Computed values

With DFT (r2SCAN), we obtain for SrRh2H6 (Fd-3m) a volume of 9.4 Å³ per atom.
Calculations on AuAlS<sub>2</sub> (Fdd2) with r2SCAN+rVV10 yield a volume of 21.1 Å³ per atom.
With DFT (r2SCAN), we obtain for HfZrO<sub>2</sub>F<sub>4</sub> (C2) (spin-paired calculation) a volume of 12.9 Å³ per atom.
With r2SCAN+rVV10, we obtain for Na2CeAs2 (P-3m1) a volume of 25.3 Å³ per atom.
With r2SCAN+rVV10, we obtain for Rb4N5(N3)I2 (Amm2) a volume of 24.0 Å³ per atom.
With DFT (PBE), we obtain for Cs2Li3GaO4 (Ibam) a volume of 15.4 Å³ per atom.
With r2SCAN+rVV10, we obtain for Li2SnS3 (C2/m) a volume of 18.0 Å³ per atom. Measurements on Li2SnS3 (C2/c) find a volume of 18.06 Å³/atom (296 K, diffraction).
Calculations on Zn<sub>2</sub>HfTiN<sub>4</sub> (Pm) with hybrid DFT (HSE06) yield a volume of 11.4 Å³ per atom.
Calculations on NaAlSiS<sub>4</sub> (I-4) with hybrid DFT (HSE06) yield a volume of 22.9 Å³ per atom.
Calculations on NiFeVO5 (C2/c) with PBE+U yield a volume of 12.5 Å³ per atom.
With r2SCAN+rVV10, we obtain for MoOCl<sub>2</sub> (C2/m) a volume of 19.0 Å³ per atom.
With r2SCAN+rVV10, we obtain for Li<sub>2</sub>TcI<sub>6</sub> (P-31m) a volume of 31.1 Å³ per atom.
With DFT (r2SCAN), we obtain for UTc2C2 (P-3m1) a volume of 12.6 Å³ per atom.
Calculations on YPd<sub>2</sub>Sn (Fm-3m) with DFT (r2SCAN) yield a volume of 19.2 Å³ per atom. In the lab, it shows a volume of 18.96 Å³/atom (diffraction).
Calculations on CsYCd<sub>2</sub>Se<sub>4</sub> (P3m1) with DFT (r2SCAN) yield a volume of 30.8 Å³ per atom.
With r2SCAN+rVV10, we obtain for CsAgI<sub>2</sub> (I4/mcm) a volume of 38.5 Å³ per atom.
With DFT (r2SCAN), we obtain for Y<sub>3</sub>Pt<sub>2</sub>HgPb<sub>3</sub> (I-4m2) (spin-paired calculation) a volume of 26.1 Å³ per atom.
With r2SCAN+rVV10, we obtain for Na2Rh3As (R-3m) a volume of 16.3 Å³ per atom.
With DFT (r2SCAN), we obtain for SrMnRuGe<sub>2</sub> (P4/nmm) a volume of 19.7 Å³ per atom.
With DFT (r2SCAN), we obtain for Sc<sub>3</sub>ZnC<sub>4</sub> (Immm) a volume of 11.7 Å³ per atom.
With DFT (r2SCAN), we obtain for CuGeF<sub>7</sub> (Imma) a volume of 12.7 Å³ per atom.
With r2SCAN+U, we obtain for CoTaF<sub>6</sub> (Fm-3m) a volume of 16.6 Å³ per atom.
Calculations on CsCoCl4 (P4/mmm) with r2SCAN+U+rVV10 yield a volume of 28.1 Å³ per atom.
Calculations on CoFe2SiN4 (I-42m) with DFT (r2SCAN) yield a volume of 10.5 Å³ per atom.
With DFT (r2SCAN), we obtain for Gd<sub>2</sub>CuMnO<sub>6</sub> (P2<sub>1</sub>/c) a volume of 11.2 Å³ per atom.
With DFT (PBE), we obtain for Na<sub>2</sub>GeTeO<sub>6</sub> (R3) a volume of 12.6 Å³ per atom. As measured, Na2GeTeO6 (P-31c) has a volume of 11.96 Å³/atom (diffraction).
Calculations on Sr4FeRuO8 (Cmmm) with r2SCAN+U yield a volume of 13.7 Å³ per atom.
With r2SCAN+rVV10, we obtain for Ni<sub>2</sub>MnSe<sub>3</sub> (P6<sub>3</sub>/mmc) a volume of 17.0 Å³ per atom.
Calculations on KInS<sub>2</sub> (I-42d) with DFT (PBE) yield a volume of 30.3 Å³ per atom. Experiment gives KInS2 (C2/c) a volume of 27.91 Å³/atom (diffraction).
With r2SCAN+rVV10, we obtain for RbTlPb<sub>2</sub>S<sub>3</sub> (P-1) a volume of 30.2 Å³ per atom.
With DFT (r2SCAN), we obtain for NaLuMo<sub>2</sub>O<sub>8</sub> (P2) a volume of 12.3 Å³ per atom.
Calculations on FeCl2 (Cmc21) with r2SCAN+U+rVV10 yield a volume of 21.6 Å³ per atom. Experimentally, FeCl2 (R-3m) has a volume of 21.91 Å³/atom (diffraction).